* cubic Hf₄CN₃ (space group No. 221), point defect V_Hf⁰ (next to 6 N), 32 atoms per supercell, pure elements as reference: PBEsol (remark: doubtful: it includes the strain energy of another functional's geometry) defect formation energy 3.14 eV
* tetragonal La₂Sb (space group No. 139): PET-OMat-S (machine-learned potential) atomic volume 32.9 Å3/atom; vs measured: volume = 32.32 Å³/atom (diffraction)
* AgAl (space group R-3m): PBE atomic volume 17.0 Å3/atom; vs measured: volume = 17.18 Å³/atom (diffraction)
* M'-TaLuO₄(010), 10.8 Å thick film: MACE-MPA-0 (machine-learned potential) E_surf 0.77 J/m²
* zinc-blende BP: HSE06@PBE calculated band gap Eg 1.96 eV; vs measured: band gap = 2.0 eV (298 K)
* SnGeO2 (space group P4/nmm), neutral Sn vacancy, 32-atom cell: HSE06 calculated largest energy gap near the Fermi level 1.599 eV, calculated HOMO-LUMO energy gap ΔEHL 0.000 eV
* rhombohedral ordered Mg₀.₅Zn₀.₅O (space group No. 160), point defect V_O⁰ (next to 3 Mg and 1 Zn), 28 atoms per supercell, pure elements as reference: PBEsol+D3(BJ) defect formation energy 5.75 eV
* A15 GaNb₃, point defect V_Ga⁰, 32 atoms/cell: r²SCAN average outward relaxation of the first-neighbor shell around the defect 0.009 Å, maximum change in position of a host atom 0.022 Å